At the DFT (LDA) level, diamond cubic elemental silicon shows a Hill-averaged Poisson ratio of 0.228, a H_V (empirical estimate) of 9.655 GPa, a v_L (polycrystal) of 8.736 km s⁻¹, a transverse sound velocity v_t of the polycrystalline aggregate of 5.187 km s⁻¹ and a Debye temperature derived from elastic moduli of 634.0 K. In experiments on it, the Poisson's ratio is 0.223, the Vickers hardness is 12 GPa, the longitudinal speed of sound is 8433 m/s, or 8.433 km/s (diamond structure), the transverse speed of sound is 5.34 km/s and the Debye temperature is 650 K (diamond, 0 K).
According to r2SCAN+D3(BJ), zinc-blende BP [F-43m] has a Hill-averaged Poisson ratio of 0.117, a H_V (empirical estimate) of 26.97 GPa, a v_L (polycrystal) of 11.68 km s⁻¹, a transverse sound velocity v_t of the polycrystalline aggregate of 7.692 km s⁻¹ and a Debye temperature derived from elastic moduli of 1111 K. In experiments on it, the Poisson's ratio is 0.19, the Knoop hardness is 3200 kgf/mm² (100 g load) and the Debye temperature is 982 K.
At the DFT-PBEsol level, ReO3-type tungstia shows a Hill-averaged Poisson ratio of 0.276, a v_L (polycrystal) of 7.806 km s⁻¹, a transverse sound velocity v_t of the polycrystalline aggregate of 4.341 km s⁻¹ and a Debye temperature derived from elastic moduli of 600.1 K. In the lab, WO3 (phase not stated) shows a Debye temperature of 380 K (1 to 55 K, calorimetric, heat capacity).
According to DFT-PBE, CdSe [Fm-3m] has a Hill-averaged Poisson ratio of 0.304, a v_L (polycrystal) of 3.814 km s⁻¹, a transverse sound velocity v_t of the polycrystalline aggregate of 2.022 km s⁻¹ and a Debye temperature derived from elastic moduli of 234.3 K. In experiments on CdSe (P63mc), the Poisson's ratio is 0.37, the longitudinal speed of sound is 3.63 km/s, the transverse speed of sound is 1.54 km/s (single crystal, 300 K, piezoelectrically active shear mode) and the Debye temperature is 181.7 K (at 0 K).
According to PBE+D3, AgBr [Fm-3m] (on the lattice of AgCl) has a Hill-averaged Poisson ratio of 0.421. Experiment gives unstrained AgBr (rock salt, Fm-3m) a Poisson's ratio of 0.399 (single crystal, 300 K, Hill average of measured single-crystal constants, ultrasonic pulse).
At the DFT (LDA) level, cubic perovskite BaMoO₃ [Pm3̄m, no. 221] shows a Hill-averaged Poisson ratio of 0.276, a v_L (polycrystal) of 7.090 km s⁻¹, a transverse sound velocity v_t of the polycrystalline aggregate of 3.942 km s⁻¹ and a Debye temperature derived from elastic moduli of 560.1 K.
At the DFT-PBE level, RbGeBr3 [Pm-3m] (on the lattice of RbSnBr3) shows a Hill-averaged Poisson ratio of 0.206, a v_L (polycrystal) of 2.463 km s⁻¹, a transverse sound velocity v_t of the polycrystalline aggregate of 1.500 km s⁻¹ and a Debye temperature derived from elastic moduli of 143.4 K.
According to DFT-r2SCAN, B2 AlCo [Pm3̄m, no. 221] has a Hill-averaged Poisson ratio of 0.226, a v_L (polycrystal) of 7.720 km s⁻¹, a transverse sound velocity v_t of the polycrystalline aggregate of 4.594 km s⁻¹ and a Debye temperature derived from elastic moduli of 676.4 K. In the lab, it shows a Debye temperature of 630 K (calorimetric, adiabatic low-temperature calorimetry).
At the DFT-PBE level, rock-salt NaCl [Fm3̄m, no. 225] shows a Hill-averaged Poisson ratio of 0.250, a v_L (polycrystal) of 4.532 km s⁻¹, a transverse sound velocity v_t of the polycrystalline aggregate of 2.617 km s⁻¹ and a Debye temperature derived from elastic moduli of 302.9 K. As measured, it has a Poisson's ratio of 0.25 (rock salt), a longitudinal speed of sound of 4.5 km/s (halite), a transverse speed of sound of 2.61 km/s (Voigt-Reuss-Hill average of measured elastic constants) and a Debye temperature of 308 K (calorimetric).
According to DFT-PBEsol, Cs₂CdPbF₆ [Fm3̄m, no. 225] has a Hill-averaged Poisson ratio of 0.331, a v_L (polycrystal) of 3.730 km s⁻¹, a transverse sound velocity v_t of the polycrystalline aggregate of 1.874 km s⁻¹ and a Debye temperature derived from elastic moduli of 230.9 K.
At the optB88-vdW level, ZnO [Fm-3m] (on the lattice of NiO) shows a Hill-averaged Poisson ratio of 0.351, a v_L (polycrystal) of 7.421 km s⁻¹, a transverse sound velocity v_t of the polycrystalline aggregate of 3.553 km s⁻¹ and a Debye temperature derived from elastic moduli of 572.0 K. Experimentally, unstrained ZnO (P63mc) has a Poisson's ratio of 0.358 (single crystal) and a longitudinal speed of sound of 6350 m/s. Experimentally, unstrained ZnO (wurtzite, P63mc) has a transverse speed of sound of 2945 m/s and a Debye temperature of 416 K (extrapolated to 0 K).
According to DFT-PBE, B2 ScAl (on the lattice of ScPt) has a Hill-averaged Poisson ratio of 0.281.